Calculations on a boron-for-carbon substitution in CHfNZr [I-4m2] (1 in 8) with HSE yield a DOS near EF (about ±0.4 eV) of 0.200 states/eV per atom. Calculations on the (110) facet of ordered PbSe0.5Te0.5 [Pmn21] (12.6 Å film) with r²SCAN yield an electron affinity of 3.93 eV. Calculations on the (100) facet of Al2InP2Sb [Imm2] (12.3 Å film) with r²SCAN yield a calculated lowest direct band-gap energy E_dir of 1.363 eV. Calculations on the (101) facet of AlAuS2 [P42/m] (16.7 Å film) with PBEsol+D3(BJ) yield a valence band maximum below the vacuum level of 6.29 eV. With HSE, we obtain for Te substituting for Se in Ag2CdSnSe4 [I-42m] (1 in 20) a substitution energy E_sub of 0.32 eV. With RS-DDH, we obtain for Ti substituting for Hf in KCuHfS3 [Cmcm] (1 in 6) a calculated largest energy gap near the Fermi level of 1.372 eV and a calculated ε(lowest unoccupied) − ε(highest occupied) of 1.372 eV. Experiment gives undoped KCuHfS3 (Cmcm) a band gap of 1.7 eV (powder, diffuse reflectance). Calculations on a neutral vacant arsenic site (next to 6 In) in AlAs3In2 [P-3m1] (24-atom cell, from the pure elements) with r²SCAN yield a ΔEf of 0.34 eV. With GGA-PBEsol, we obtain for the (11-20) facet of Ca2SnTe3 [P-3m1] (4.5 Å film) a surface energy σ of 0.41 J m⁻². With SevenNet-l3i5 (machine-learned potential), we obtain for the (100) surface of KH2NiPO5 [Pmn21] (8.3 Å film) a surface energy σ of 0.47 J m⁻². Calculations on a neutral vacant molybdenum site in CCaGe2Mo2 [P4/mmm] (24-atom cell) with GGA-PBEsol yield a DOS near EF (about ±0.4 eV) of 0.541 states/eV per atom. Calculations on P substituting for S (next to 2 Mo and 1 W) in W2TiMoS8 [Pmm2] (1 in 32) with HSE06+D3(BJ) yield a DOS near EF (about ±0.4 eV) of 0.196 states/eV per atom. Calculations on a neutral vacant silver site in Ag2KSbSe4 [I-42m] (32-atom cell, from the pure elements) with PET-OMAD-S (machine-learned potential) yield a ΔEf of 0.15 eV. With LDA, we obtain for S8SnVW2 [Cm] a DOS near EF (about ±0.4 eV) of 0.470 states/eV per atom. Calculations on neutral antisite nickel on the palladium sublattice (next to 4 Ni, 4 Pd and 4 Sn) in Ni3Pd3Sn2 [Pmmm] (32-atom cell, from the pure elements) with GGA-PBEsol yield a ΔEf of 0.50 eV. With MS-PBEl, we obtain for Al5GaNi4Pt2 [Imm2] (middle pair) (remark: doubtful: it includes the strain energy of another functional's geometry) a defect–defect interaction energy (negative if attractive) of 0.218 eV. Calculations on BaSrSnBiO6 [F-43m] with TPSS yield a DOS near EF (about ±0.4 eV) of 0.109 states/eV per atom.